We ran r2SCAN on the Y_Ba defect in orthorhombic barium dihydride (BaH2) [Pnma, orthorhombic] (1 in every 8 substituted) (remark: doubtful) and found that its net magnetic moment of the simulation cell (spin only) is 0.998 μ_B.

We ran PBEsol on Sn substituting for Si in tetragonal WSi2 [I4/mmm] (under +2% of biaxial strain in the (001) plane, 5.56% Sn) and found that its lattice parameter a is 3.266 Å, its c is 7.860 Å, its average nearest-neighbor distance at the 10-coordinate dopant site is 2.711 Å and its volumetric strain based on volume per atom is 1.158 %.

When monoclinic ordered Na2Se2.5S0.5 [Cm, monoclinic] is calculated with PBEsol (remark: doubtful), the m_e* is 0.35 mₑ.

We ran PBEsol on the (11-20) facet of AlNb2C MAX phase [P6_3/mmc, hexagonal] (6.2 Å thick film) and found that its electronic DOS in a window of about ±0.2 eV centered on the Fermi energy is 0.717 states/eV per atom.

When the (0 0 1) facet of monoclinic MnNaF4 [P2_1/c, monoclinic] (8.4 Å thick film) is calculated with PBE, the ionisation energy is 6.59 eV.

When tetragonal PbHfSr2O6 [P4/mmm, tetragonal] is calculated with MACE-MPA-0 (machine-learned potential), the mean atomic volume is 14.9 Å3/atom.

When monoclinic Ga3InB2P6 [C2, monoclinic] is calculated with r2SCAN, the hole effective mass m_h* harmonically averaged over directions is 0.292 mₑ and the highest Γ-point phonon frequency of the simulation cell is 669.4 cm⁻¹.

We ran vdW-DF-cx on monoclinic GeSi2 [C2/m, monoclinic] (remark: doubtful: it includes the strain energy of another functional's geometry) and found that its formation enthalpy is 0.02 eV/atom.

We ran SevenNet-0 (machine-learned potential) on the (11-20) facet of trigonal CuNiCo [P3m1, trigonal] (6.3 Å thick film) and found that its surface energy is 1.86 J/m^2.

We ran MACE-MPA-0 (machine-learned potential) on the v_Ga^0 defect in CuAu-ordered GaP0.5As0.5 [P-4m2, tetragonal] (32-site supercell, all Δμ = 0 relative to the elemental phases) and found that its formation energy E_f is 2.55 eV.

We ran PBEsol on the Hg_Al defect (next to 8 Rh) in tetragonal Al5Rh4Ir [P4/m, tetragonal] (1 in every 15 substituted) and found that its electronic DOS in a window of about ±0.4 eV centered on the Fermi energy is 0.250 states/eV per atom.

When the (0 1 0) facet of orthorhombic AuLa [Cmcm, orthorhombic] (11.4 Å thick film) is calculated with r2SCAN, the calculated electronic band gap is 0.00 eV.

When the (1 0 0) facet of tetragonal Mg3F2Br4 [I4/mmm, tetragonal] (11.6 Å thick film) is calculated with PBEsol, the calculated direct band gap is 3.431 eV.

We ran PBE on In substituting for Zn in MgZnF4 [Cmmm] (1 in 4) (remark: doubtful: the moment doesn't fit the electron count, so bands are partly filled on this k-mesh) and found that its net magnetic moment of the simulation cell (spin only) is 0.529 μ_B and its largest local magnetic moment (spin contribution) is 0.237 μ_B.

When the (1 0 0) facet of rutile germanium oxide [P4_2/mnm, tetragonal] (8.9 Å thick film) is calculated with LAK, the ionisation energy is 8.95 eV.

We ran AM05 on fcc cobalt metal and found that its electronic DOS in a window of about ±0.4 eV centered on the Fermi energy is 1.183 states/eV per atom, its spin polarization near the Fermi level is -64.32 % and its largest local magnetic moment (spin contribution) is 1.642 μ_B. In experiments on Co (cubic close-packed (fcc), nanocrystalline, Fm-3m), the ordered moment is 1.8 μB (film, 21.6 nm, for Co, 300 K, SQUID magnetometry).

We ran HSE06 on the (001) surface of NaLuO2 [I41/amd] (7.5 Å film) and found that its calculated electronic band gap is 4.05 eV.

When the Au_Pt defect in trigonal Ga3Pt2 [P-3m1, trigonal] (1 in every 12 substituted) is calculated with SevenNet-0 (machine-learned potential), the substitution energy E_sub is 1.00 eV.

We ran PW91 on vanadium(IV) oxide(B) and found that its net magnetic moment μ is 0.33 μB/atom.

We ran PBE+D3 on a nanosheet of monoclinic Sn2MgO3 [C2/m, monoclinic] (1L) and found that its electron affinity is 2.09 eV.

When the B_C defect (site 1 of 2) in rhombohedral Al2Zr5C3 [R-3m, rhombohedral] (1 in every 9 substituted) is calculated with r2SCAN, the substitution energy E_sub is 1.36 eV.

We ran PBEsol on the (1 1 1) facet of cubic OsMg2H6 [Fm-3m, cubic] (7.6 Å thick film) and found that its ionisation energy is 5.16 eV.

We ran PBE on orthorhombic elemental silver (Ag) [Cmcm, orthorhombic] and found that its electronic DOS in a window of about ±0.4 eV centered on the Fermi energy is 0.276 states/eV per atom, its free-carrier plasma energy averaged over all directions is 8.894 eV and its mean ρ_0 × λ over crystal directions is 8.670 10⁻¹⁶ Ω m². Measurements on Ag (Fm-3m) find a plasma energy of 9.2 eV (Drude fit with constant interband permittivity).

When rhombohedral CrNaSe2 [R-3m, rhombohedral] is calculated with r2SCAN, the lattice parameter a is 3.758 Å, the c is 20.25 Å, the density ρ is 4.684 g cm⁻³, the avg. NN distance r_NN is 2.663 Å and the smallest interatomic separation is 2.566 Å. Experiment gives it a = 3.71, c = 20.29 Å (NaHF2 type, hexagonal axes).

We ran HSE06@PBE on a sheet of HfZrS4 [C2/m] (4 layers) and found that its ionisation energy is 6.84 eV.

When the (1 0 0) facet of tetragonal diplatinum silicide (Pt2Si) [I4/mmm, tetragonal] (9.8 Å thick film) is calculated with PBEsol, the work function is 5.30 eV. When Pt2Si (I4/mmm) is measured, the work function is 5.6 eV.

We ran PBE on the Se_S^0 defect in monoclinic AlCuSSe [Cm, monoclinic] (-2.25% biaxial strain in the (11-20) plane of the ordered structure, 36-atom supercell, referenced to the pure elements) and found that its formation energy E_f is 0.51 eV.

When the (0 1 0) facet of orthorhombic NbWO4 [Cmmm, orthorhombic] (14.1 Å thick film) is calculated with PBE (remark: doubtful: it includes the strain energy of another functional's geometry), the surface energy is 0.96 J/m^2.

When the (1 0 0) facet of orthorhombic nickel monosilicide [Pnma, orthorhombic] (5.1 Å thick film) is calculated with PBEsol, the electronic DOS in a window of about ±0.2 eV centered on the Fermi energy is 0.725 states/eV per atom.

We ran PBE+D3(BJ) on the Cu_Hg defect in orthorhombic HgZnSSe [Pmm2, orthorhombic] (1 in every 8 substituted) (remark: doubtful: it includes the strain energy of another functional's geometry) and found that its substitution energy E_sub is 0.36 eV.

When the (0 0 1) facet of tetragonal tellurium(IV) oxide (TeO2) [P4_32_12, tetragonal] (9.3 Å thick film) is calculated with PBEsol, the electron affinity is 2.90 eV.

When orthorhombic LiC [Immm, orthorhombic] is calculated with HSE06, the calculated largest energy gap near the Fermi level is 4.737 eV and the calculated electronic gap between occupied and empty levels is 4.737 eV.